## NOV16 [No. 65]
DFT (r2SCAN) results
V/N: 12.4 Å3/atom

## RbHg2AlTe4 [I222]
DFT (r2SCAN) results
V/N: 38.1 Å3/atom

## MoWOsTe4 (molybdenum tungsten osmium telluride) [No. 2]
PET-OMAD-S (machine-learned potential) results
V/N: 24.8 Å3/atom

## Pt8Bi [C2/m]
DFT (r2SCAN) results
V/N: 16.3 Å3/atom

## HfVO4 (hafnium vanadium oxide) [No. 14]
DFT-PBEsol results
V/N: 10.3 Å3/atom

## AlHSiSr [No. 156]
DFT-PBEsol results
V/N: 18.4 Å3/atom

## Cd2Ta2O7 [C2/m]
DFT-PBEsol results
V/N: 15.4 Å3/atom
observed: Cd2Ta2O7 (Fd-3m): volume 12.71 Å³/atom (diffraction)

## Mg2STe [I-42d]
PBEsol+D3 results
V/N: 27.3 Å3/atom

## Ti-Mo compound TiMo3 [No. 65]
PET-OMAD-S (machine-learned potential) results
V/N: 15.3 Å3/atom

## In2SSe2 [No. 12]
r²SCAN+D3(BJ) results
V/N: 27.2 Å3/atom

## CoFe [Pm-3m]
DFT-PBEsol results
V/N: 10.9 Å3/atom
observed: volume 11.66 Å³/atom (diffraction)

## Sr-Ni compound Sr3Ni [No. 182]
hybrid DFT (HSE06) results
V/N: 41.5 Å3/atom

## ordered In2Se0.75S0.25 [No. 8]
HSEsol results
V/N: 25.2 Å3/atom

## ScHfZr2Ti4 [Amm2]
DFT (r2SCAN) results
V/N: 20.3 Å3/atom

## Ag2GeHgS3Te [No. 8]
DFT (r2SCAN) results
V/N: 25.0 Å3/atom

## AsLa6S5 [No. 12]
DFT-PBEsol results
V/N: 25.1 Å3/atom